First-principles data

magnesium fluorotitanate [R-3]
functional: r2SCAN
highest lattice vibrational frequency: 734 cm^-1
highest LO phonon frequency at Γ: 734 cm^-1
average phonon frequency ⟨ω⟩: 317 cm^-1
ΘD from the first moment of the phonon DOS: 608 K
width of the largest phonon bandgap: 62 cm^-1
ZPVE: 58.9 meV per atom

KBi2 [Fd-3m]
functional: r²SCAN+rVV10
highest lattice vibrational frequency: 109 cm^-1
average phonon frequency ⟨ω⟩: 68 cm^-1
ΘD from the first moment of the phonon DOS: 131 K
width of the largest phonon bandgap: 0 cm^-1
ZPVE: 12.7 meV per atom
specific heat capacity at constant volume cV (T = 298 K): 0.162 J g⁻¹ K⁻¹
measured: Debye temperature = 123.4 K (single crystal, calorimetric, low-temperature specific heat)

Pt2SnS6 [C2/m]
functional: r²SCAN+rVV10
highest lattice vibrational frequency: 358 cm^-1
average phonon frequency ⟨ω⟩: 241 cm^-1
ΘD from the first moment of the phonon DOS: 463 K
width of the largest phonon bandgap: 29 cm^-1
ZPVE: 44.9 meV per atom
specific heat capacity at constant volume cV (T = 298 K): 0.282 J g⁻¹ K⁻¹

C-type lutetium(III) oxide
functional: r2SCAN
highest lattice vibrational frequency: 623 cm^-1
highest LO phonon frequency at Γ: 617 cm^-1
average phonon frequency ⟨ω⟩: 313 cm^-1
ΘD from the first moment of the phonon DOS: 600 K
width of the largest phonon bandgap: 63 cm^-1
ZPVE: 58.2 meV per atom
measured: Debye temperature = 376.1 K (Mn2O3 type, polycrystal, 293 K, from elastic constants, 96% dense)